{"compound": "Zr₃TaO₃NS₄", "space_group": "P2₁", "method": "HSE06 hybrid DFT", "theoretical direct gap Eg^dir [eV]": 3.39, "theoretical band gap including spin-orbit coupling [eV]": 3.00}
{"compound": "CaAs₂O₆", "space_group": "P-31m", "system": "temperature: 300", "method": "r2SCAN meta-GGA", "κL along c at room temperature (r2SCAN-BTE) [W/mK]": 7.80}
{"compound": "CuAu₂O₄", "space_group": "I4₁/a", "method": "r2SCAN+U", "theoretical density [g/cc]": 8.15, "energy above the convex hull of competing phases [meV/atom]": 60}
{"compound": "TlAu₂ScCl₆", "space_group": "C2/m", "method": "HSEsol", "static εr": 7.9}
{"compound": "TlPbZrTaO₆", "space_group": "R3m", "system": "element: Zr", "method": "harmonic phonons in HSE06 (as a correction to r2SCAN's)", "1D u_rms (Zr, 0 K, HSE06) [angstrom]": 0.0333, "1D u_rms (Zr, 298 K, HSE06) [angstrom]": 0.069}
{"compound": "WC-type ZrS", "space_group": "P-6m2", "method": "r2SCAN+rVV10", "atomic volume [Å^3/atom]": 17.8, "measured": "ZrS (P4/nmm): volume 19.88 Å³/atom (diffraction)"}
{"compound": "Ti₃B₄C", "space_group": "R-3m", "system": "spin-orbit: if heavy", "method": "r2SCAN meta-GGA", "ρ(300 K) for 8 nm × 8 nm wire (r2SCAN, SOC-corrected where applicable) [micro-ohm cm]": 33.9}
{"compound": "chalcopyrite BeSnP₂", "system": "temperature: 300", "method": "Boltzmann equation in r2SCAN+rVV10", "average κ_lat (r2SCAN+vdW, 300 K) [W/mK]": 35.3, "lattice thermal conductivity along the least conductive direction at room temperature (BTE, r2SCAN) [W/mK]": 32.59, "r2SCAN Boltzmann-transport lattice thermal conductivity anisotropy (highest/lowest direction) at room temperature": 1.12, "average phonon linewidth-to-frequency ratio at room temperature from the Boltzmann transport equation with r2SCAN [%]": 0.29, "Wigner coherence term as a fraction of the total lattice thermal conductivity at room temperature (r2SCAN, Boltzmann transport) [%]": 0.39}
{"compound": "MgB₄", "space_group": "Pnma", "method": "HSE06 hybrid DFT", "E_form [eV atom⁻¹]": -0.15, "measured": "formation enthalpy -71.93 kJ/mol (calorimetry)"}
{"compound": "DyMgB₄(131) slab", "space_group": "Cmmm", "method": "r2SCAN meta-GGA", "electron work function [eV]": 3.58}
{"compound": "ordered Cd₀.₅Zn₀.₅Sb₂", "space_group": "P2₁2₁2₁", "method": "HSE06 hybrid DFT", "theoretical energy band gap [eV]": 1.23}
{"compound": "Y2BC", "space_group": "C2/m", "system": "(40-1) surface", "method": "r2SCAN+rVV10", "E_surf [J/m2]": 1.51}
{"compound": "ordered Rb₀.₂₅K₀.₇₅HgSbTe₂.₅Se₀.₅", "space_group": "Pm", "method": "r2SCANh", "atomic volume [Å^3/atom]": 38.0}
{"compound": "LiGe(110) slab", "space_group": "P4/mmm", "method": "r2SCAN meta-GGA", "electron work function [eV]": 3.78}
{"compound": "YGeAsO₆", "space_group": "P-31c", "method": "r2SCAN meta-GGA", "bulk elastic modulus [GPa]": 182}
{"compound": "TlNbO2F2", "space_group": "Pc", "method": "HSE06 hybrid DFT", "theoretical direct gap Eg^dir [eV]": 4.16}
{"compound": "Cu₂ZnGaSi₂P₃S₃", "space_group": "P3₁", "method": "r2SCAN+rVV10", "bulk elastic modulus [GPa]": 95}
{"compound": "LiTi₂N₃", "space_group": "Immm", "method": "r2SCAN meta-GGA", "E_form [eV atom⁻¹]": -1.61}
{"compound": "ScSnP₂", "space_group": "R-3m", "method": "r2SCAN meta-GGA", "bulk elastic modulus [GPa]": 86}
{"compound": "Li2MgAlBTe5", "space_group": "C2221", "method": "B3LYP", "atomic volume [Å^3/atom]": 29.3}
{"compound": "Mg₅Ag₂P₄", "space_group": "I-42m", "method": "r2SCAN meta-GGA", "theoretical density [g/cc]": 3.43, "energy above the convex hull of competing phases [meV/atom]": 63, "E_coh [eV atom⁻¹]": 3.10}
{"compound": "MnGe₂O₆", "space_group": "Pnnm", "method": "HSE06 hybrid DFT", "atomic volume [Å^3/atom]": 9.2}
{"compound": "LiBeSb", "space_group": "P6₃mc", "method": "r2SCAN with the gap of HSE06, with independent particles", "largest principal refractive index at 1550 nm": 3.48}
{"compound": "K₄Tl₃Pd₆Se₁₂I", "space_group": "R3", "method": "HSE06 hybrid DFT", "theoretical direct gap Eg^dir [eV]": 1.33, "theoretical density [g/cc]": 5.62}